DFT results

When SnHfZn2O6 (R3, rhombohedral) (biaxial ε∥ = +1.2%, (11-20) plane) is calculated with PBEsol, the lattice parameter a is 5.306 Å, the c is 14.36 Å, the mass per unit volume is 7.543 g/cm³, the ⟨dNN⟩ is 2.003 Å, the shortest O–neighbor distance in the first coordination shell is 1.978 Å and the longest O bond length in the first coordination shell is 2.360 Å.
When TiVSi4 (Amm2) is calculated with PBE, the lattice parameter a is 3.573 Å, the b is 3.492 Å, the c is 13.26 Å, the mass per unit volume is 4.237 g/cm³, the ⟨dNN⟩ is 2.488 Å and the shortest Si–neighbor distance in the first coordination shell is 2.402 Å.
We ran PBEsol on La2RuAlO6 (P4/mmm) (at 8 GPa) and found that its lattice parameter a is 3.809 Å, its c is 7.600 Å, its mass per unit volume is 7.557 g/cm³, its ⟨dNN⟩ is 2.033 Å, its shortest Ru–neighbor distance in the first coordination shell is 1.905 Å and its longest Ru bond length in the first coordination shell is 1.982 Å.
When Ge4Si (C2/m, monoclinic) (biaxial ε∥ = +0.8%, (100) plane) is calculated with PBE, the lattice parameter a is 13.37 Å, the b is 4.069 Å, the c is 9.955 Å, the mass per unit volume is 4.508 g/cm³, the ⟨dNN⟩ is 2.453 Å and the shortest Si–neighbor distance in the first coordination shell is 2.380 Å.
When RbK3Dy2Co (Cmcm) is calculated with PBE, the lattice parameter a is 6.944 Å, the b is 12.69 Å and the c is 16.46 Å.
As measured, BaTiO3 (Amm2) has a = 3.99, b = 5.669, c = 5.682 Å (diffraction, on the paper's own axes). As measured, unstrained BaTiO3 (P4mm) has a density of 5.9 g/cm³. We ran PBEsol on BaTiO3 (barium titanate) (Amm2, orthorhombic) (under uniaxial strain of -0.75% in the [001] direction) and found that its lattice parameter a is 3.972 Å, its b is 5.680 Å, its c is 5.664 Å, its mass per unit volume is 6.061 g/cm³, its ⟨dNN⟩ is 2.073 Å and its shortest O–neighbor distance in the first coordination shell is 1.872 Å.
We ran r²SCAN+D3(BJ) on HfPtSe4 (P2/m) (-0.5% biaxial strain in the (100) plane) and found that its lattice parameter a is 6.094 Å, its b is 3.723 Å, its c is 6.163 Å, its mass per unit volume is 8.191 g/cm³, its ⟨dNN⟩ is 2.563 Å and its shortest Hf–neighbor distance in the first coordination shell is 2.652 Å.
When CaMnCo4O8 (F-43m) is calculated with PBE+U, the lattice parameter a is 8.383 Å.
When LaYO3 (lanthanum yttrium oxide) (P-3m1, trigonal) is calculated with LDA, the lattice parameter a is 3.762 Å, the c is 11.60 Å, the mass per unit volume is 6.442 g/cm³, the ⟨dNN⟩ is 2.320 Å, the shortest O–neighbor distance in the first coordination shell is 2.237 Å and the longest O bond length in the first coordination shell is 2.862 Å.
When GaInMn4O7 (P63/mmc, hexagonal) is calculated with PBE+U, the lattice parameter a is 3.439 Å and the c is 33.91 Å.
We ran PBE on In2PSb (R3m) (at 6 GPa) and found that its lattice parameter a is 4.287 Å, its c is 21.20 Å, its mass per unit volume is 5.643 g/cm³, its ⟨dNN⟩ is 2.572 Å, its shortest P–neighbor distance in the first coordination shell is 2.502 Å and its longest P bond length in the first coordination shell is 2.573 Å.
When In5P2Sb3 (R3m, rhombohedral) is calculated with PBEsol, the lattice parameter a is 4.422 Å, the c is 54.34 Å, the mass per unit volume is 5.419 g/cm³ and the ⟨dNN⟩ is 2.667 Å.
In experiments on MgPr4Ni (F-43m), a = 14.037 Å (X-ray diffraction). We ran PBE on MgPr4Ni (F-43m) and found that its lattice parameter a is 14.14 Å.
When InGaSe2 (R3m) (+3.6% uniaxial strain along [11-20]) is calculated with PBE+D3(BJ), the lattice parameter a is 3.901 Å, the c is 24.10 Å, the mass per unit volume is 5.257 g/cm³, the ⟨dNN⟩ is 2.568 Å, the shortest Ga–neighbor distance in the first coordination shell is 2.511 Å and the longest Ga bond length in the first coordination shell is 2.618 Å.
Experiment gives MnF2 (P42/mnm) a = 4.873, c = 3.31 Å (tetragonal, distorted rutile) and a density of 3.926 g/cm³ (rutile, 293 K, bulk density). We ran PBEsol on rutile manganese(II) fluoride (P42/mnm, tetragonal) and found that its lattice parameter a is 4.854 Å, its c is 3.273 Å, its mass per unit volume is 4.003 g/cm³ and its ⟨dNN⟩ is 2.080 Å.
Measurements on GaTe (monoclinic, C2/m) find a density of 5.44 g/cm³. When ε-GaTe (P-6m2) is calculated with rev-vdW-DF2, the lattice parameter a is 4.107 Å, the c is 16.79 Å, the mass per unit volume is 5.345 g/cm³, the ⟨dNN⟩ is 2.572 Å and the closest interatomic contact involving gallium is 2.450 Å.